Computed values

kesterite-type copper zinc tin selenide by hybrid DFT (HSE06) → calculated Eg 0.90 eV; vs measured: band gap 1.0 eV (tetragonal)
Mn2FePd9 [P-3m1], on the lattice of Mn2FeNi9 by hybrid DFT (HSE06) → calculated Eg 0.00 eV
MgPb3SnS5 [R3m] by DFT (r2SCAN) → calculated Eg 0.33 eV
manganese(II) niobate (MnNb2O6) [P42/mnm], on the lattice of CuNb2O6 by DFT (PBEsol) → calculated Eg 0.27 eV
IrNi5 [P-62m], at 8 GPa by HSEsol → calculated Eg 0.00 eV
YZrSbO6 [P-31m] by v2-sregTM → calculated Eg 2.34 eV
ordered MgGeSe1.5Te1.5 [Cm], -2% biaxial strain in the (001) plane by DFT (LDA) → calculated Eg 0.00 eV
AgCu2I4 [P-42m], -1% biaxial strain in the (110) plane by PBEsol+D3(BJ) → calculated Eg 0.00 eV
Ta3ReS6Se2 [Imm2], +1.5% biaxial strain in the (010) plane by HSE06+D3(BJ) → calculated Eg 0.00 eV
Nd2AlNO3 [I4mm] by BEEF-vdW → calculated Eg 0.46 eV
Ba3Sc2Cu2O5S2 [I4/mmm], +1% biaxial strain in the (110) plane, other dimensions held by hybrid DFT (HSE06) → calculated Eg 2.99 eV; vs measured: unstrained Ba3Sc2Cu2O5S2 (I4/mmm): band gap 3.24 eV (powder, diffuse reflectance)
Bi2O2Te [I4/mmm], -0.5% uniaxial strain along [110] by DFT (r2SCAN) (remark: doubtful: the gap is so narrow that the bands may be crossed or inverted) → calculated Eg 0.10 eV
Ag3Ga2BiSe6 [C2/m] by DFT (PBEsol) → calculated Eg 0.00 eV
AuAl3In2Se8 [P-4], on the lattice of AgAl3In2Se8 by GW (G0W0@HSE06) → calculated Eg 1.66 eV
Fe4RhPd3 [P4/mmm] by HISS → calculated Eg 0.00 eV
magnesium aluminium oxide spinel, +1.5% uniaxial strain along [111] by WC → calculated Eg 5.16 eV